DFT-HSE06 run on InZr4Sc (Cmmm) finished: formation energy = -0.2 eV/atom
DFT-r2SCAN run on Sr2SiO4 (P21/m), at 4 GPa finished: volume = 14 Å³/atom
DFT-PBEsol run on ZnCdMg2Se4 (Cm) finished: mean electronic relative permittivity = 5.938, long-wavelength refractive index (mean over directions) = 2.437
DFT-PBEsol run on Mo3WN4 (P3m1) finished: lattice constant a = 2.914 Å, lattice constant c = 12.53 Å, density = 9.511 g/cm³, mean distance to the nearest neighbour = 1.975 Å
DFT-PBEsol run on AlGa2InAs4 (Amm2), [100] axis strained uniaxially by -3% (remark: without LO-TO splitting) finished: highest zone-center phonon frequency = 356 cm-1
DFT-HSE06 run on AgYSrSe3 (C2/m) finished: calculated band gap = 1.6 eV
HSE03 run on RuSbAs (P2_1/c) finished: calculated band gap = 0.0 eV
MACE-MPA-0 (machine-learned potential) run on Sn3AuN (Pm-3m) finished: formation energy = 0.5 eV/atom
DFT-PBEsol run on Heusler SnFe2Ti (Fm-3m) finished: lowest optical phonon at the zone centre (negative if imaginary) = 235.6 cm⁻¹
DFT-r2SCAN run on silica (P2_1/c), biaxial ε∥ = -1.5%, (100) plane (remark: without LO-TO splitting) finished: highest zone-center phonon frequency = 1221 cm-1; vs measured: unstrained SiO2 (rutile (stishovite), P42/mnm): highest zone-centre phonon = 967 cm⁻¹ (Raman scattering)
revTPSS run on Ni2Y2Te (P-6m2), biaxial ε∥ = +1%, (0001) plane finished: density of states within about 0.2 eV of the Fermi level = 1.187 states/eV per atom
DFT-r2SCAN run on K2GeF2Cl4 (I4/mmm) finished: static dielectric constant = 7
vdW-DF3-opt1 run on BNbO4 (I-4), lattice parameters set to BVO4 values finished: calculated smallest direct gap = 4.170 eV
r2SCAN0 run on cubic inverse perovskite Sr3SiO finished: calculated band gap = 0.9 eV; vs measured: Sr3SiO (Pnma): optical gap = 0.84 eV (from a Tauc plot for a direct gap, at room temperature, by diffuse reflectance, on a pressed powder)
DFT-PBEsol run on ZnSi (P21/m) (remark: doubtful) finished: mean Fermi velocity = 7.763 10⁵ m/s
DFT-PBEsol run on In2B4P3Sb3 (P3m1) finished: elastic constant C44 = 44.13 GPa, Poisson's ratio (Hill average) = 0.250, Vickers hardness (empirical estimate) = 7.948 GPa, longitudinal speed of sound in a polycrystal = 5.454 km/s, transverse speed of sound in a polycrystal = 3.151 km/s, elastic Debye temperature = 389.7 K
MS1 run on AlCuV (I4mm) finished: density of states within about 0.2 eV of the Fermi level = 0.524 states/eV per atom, mean Fermi velocity = 3.493 10⁵ m/s
PET-OMAD-S (machine-learned potential) run on WLuO4 (P2/c), at a pressure of 15 GPa (remark: without LO-TO splitting) finished: highest zone-center phonon frequency = 812 cm-1
DFT-PBEsol run on CdHfN2 (I-42d) (remark: without LO-TO splitting) finished: highest zone-center phonon frequency = 758 cm-1
DFT-PBEsol run on KCs2OBr (P4/mmm) finished: elastic constant C13 = 8.23 GPa, elastic constant C33 = 42.67 GPa, elastic constant C44 = 8.65 GPa, Poisson's ratio (Hill average) = 0.265, longitudinal speed of sound in a polycrystal = 2.879 km/s, transverse speed of sound in a polycrystal = 1.628 km/s
DFT-PBEsol run on In5P4Sb (Cm) finished: volume = 27 Å³/atom
DFT-PBEsol run on Au3TlTiS4 (P-43m) finished: mean electron effective mass = 0.37 m_e
r2SCAN+rVV10 run on InAl2GaTeSe3 (Cm) (remark: doubtful: it includes the strain energy of another functional's geometry) finished: formation energy = -0.6 eV/atom
DFT-HSE06 run on PdCo2FeN (P4/mmm), shear strain of +1.12% between the [110] and [001] directions finished: net magnetic moment = 1.4 μB/atom
PBEsol+D3 run on InS (Pnnm), +0.5% biaxial strain in the (001) plane (remark: doubtful: it relaxed to a cell whose proportions differ from the given one's by over 8%) finished: energy relative to the unstrained cell = 0.365 meV/atom, mean in-plane stress, positive in tension = 0.511 GPa
rSCAN run on CsCl-type GaRh finished: calculated band gap = 0.0 eV
DFT-HSE06 run on WTa5 (P4/mmm) finished: calculated band gap = 0.0 eV
DFT-r2SCAN run on AlGaN2 (R3m) finished: volume = 11 Å³/atom
DFT-r2SCAN run on LaInSiSn (Pmmm), lattice parameters set to LaInGaSn values finished: density of states within about 0.2 eV of the Fermi level = 0.488 states/eV per atom, Drude plasma energy (mean over directions) = 6.783 eV, resistivity times mean free path, ρλ (mean over directions) = 10.88 10⁻¹⁶ Ω m²
DFT-HSE06 run on Nb3BeTa2 (R-3m) finished: density of states within about 0.2 eV of the Fermi level = 0.603 states/eV per atom
DFT-PBEsol run on Ni4Nb (I4/m), lattice parameters set to NbPt4 values finished: density of states within about 0.2 eV of the Fermi level = 1.734 states/eV per atom
r2SCAN+SOC run on TaNbCu3Al3 (P4mm) finished: volume = 15 Å³/atom